Computed values

Within GGA-PBEsol, rhombohedral ZnNa₄As₂ [R3̄m] is found to have a c13 of 8.93 GPa, a c33 of 57.19 GPa, a c44 of 4.85 GPa, a ν_VRH of 0.294, a longitudinal sound speed in the polycrystalline material of 3.671 km s⁻¹ and a transverse acoustic velocity v_T in polycrystalline form of 1.983 km s⁻¹.
Within LDA, Y2AlInI8 [P-1] is found to have a theoretical energy gap of 0.27 eV.
tetragonal ZnMg₂O₃ [P4/nmm] (under uniaxial strain of +1.5% in the [100] direction) was studied in ωB97X, where its theoretical E_g^dir equals 9.961 eV.
Within r²SCAN, CsSnGaF6 [P1] is found to have a one-third of the trace of the high-frequency dielectric tensor of 2.389 and a long-wavelength refractive index n_∞ averaged over polarisation directions of 1.546.
As measured, Ga0.25Al0.75N (alloy, wurtzite, P63mc) has a band gap of 5.25 eV (film, 300 K, deep-UV photoluminescence). Within HSE06, orthorhombic ordered Ga₀.₂₅Al₀.₇₅N [Amm2] (under uniaxial strain of +1% in the [100] direction) is found to have a theoretical E_g^dir of 4.519 eV.
AuCuZn2 [Pmmn] was studied in r²SCAN, where its density of states within about 0.4 eV of the Fermi energy equals 0.257 states/eV per atom.
cubic ZnIrHfY [F4̄3m] was studied in GGA-PBEsol, where its c44 equals 12.31 GPa, its isotropically averaged Drude plasma energy equals 3.844 eV, its directionally averaged resistivity–mean free path product equals 13.52 10⁻¹⁶ Ω m², its ν_VRH equals 0.426, its longitudinal sound speed in the polycrystalline material equals 3.720 km s⁻¹ and its transverse acoustic velocity v_T in polycrystalline form equals 1.335 km s⁻¹.
cubic In₅Mg₃Ir₄ [P4̄3m] was studied in GGA-PBEsol, where its volume per atom equals 20.5 Å³/atom.
Within r²SCAN+SOC, BaPdCdGa [R3m] is found to have a volume per atom of 26.5 Å³/atom.
Within RPA@r²SCAN, cubic InNiGe [F4̄3m] is found to have a formation energy per atom of -0.09 eV atom⁻¹.
C2HgN2S2 [P21/c] was studied in evGW@r²SCAN, where its theoretical energy gap equals 5.38 eV.
orthorhombic Nb₃C [Immm] was studied in SevenNet-0 (machine-learned potential) (remark: doubtful: the cell is unstable against strain in DFT), where its G_H equals 43.90 GPa, its polycrystalline Young's modulus (Hill) equals 121.9 GPa, its ν_VRH equals 0.389, its longitudinal sound speed in the polycrystalline material equals 5.590 km s⁻¹, its transverse acoustic velocity v_T in polycrystalline form equals 2.387 km s⁻¹ and its Θ_D (elastic) equals 321.0 K.
hexagonal InNi₆Sb [P6̄m2] was studied in GGA-PBEsol, where its theoretical energy gap equals 0.00 eV.
Within PBEsol+SOC, rhombohedral V₂Se₃ [R3̄c] (remark: not the ground state; doubtful) is found to have a density of states within about 0.2 eV of the Fermi energy of 0.833 states/eV per atom.
rhombohedral Ga₂Al₂As₃Bi [R3m] was studied in GFN1-xTB (tight binding), where its volume per atom equals 26.0 Å³/atom.
PrMn2GeSi [I4mm] was studied in GGA-PBEsol, where its theoretical energy gap equals 0.00 eV.
tetragonal WZn₃N₄ [I4̄2m] (-2% biaxial strain parallel to (100)) was studied in GGA-PBEsol, where its volume per atom equals 11.8 Å³/atom.
Within optB86b-vdW, tetragonal ZnNi₂IrB [P4/mmm] is found to have a formation energy per atom of -0.16 eV atom⁻¹.
Within AM05, rhombohedral ordered Mg₀.₆Zn₀.₄S₀.₆Se₀.₄ [R3m] (external pressure of 1 GPa) is found to have a volume per atom of 22.4 Å³/atom.
Within mBEEF, hexagonal Co₅W [P6̄2m] is found to have a volume per atom of 11.1 Å³/atom.
rhombohedral Bi₄Ga₄CdTe [R3m] (+1.5% biaxial strain parallel to (112̄0)) was studied in PET-OMat-S+D3(BJ) (machine-learned potential), where its energy difference ΔE with respect to the unstrained lattice equals 3.495 meV atom⁻¹ and its average in-plane normal stress (+ tensile, − compressive) equals 1.112 GPa.
Within HSE06, cubic WV₄Ti [F4̄3m] is found to have a lowest optical phonon frequency at Γ (imaginary shown as negative) of -54.90 1/cm.
Within GGA-PBEsol, GaSc₂C MAX phase is found to have a density of states within about 0.2 eV of the Fermi energy of 0.675 states/eV per atom.
Within GGA-PBEsol, CaAuAg [Imma] is found to have a lowest optical phonon frequency at Γ (imaginary shown as negative) of 52.91 1/cm, an electron-phonon coupling strength λ of 0.403 and a mean free path l_e of conduction electrons at 300 K of 8.733 nm.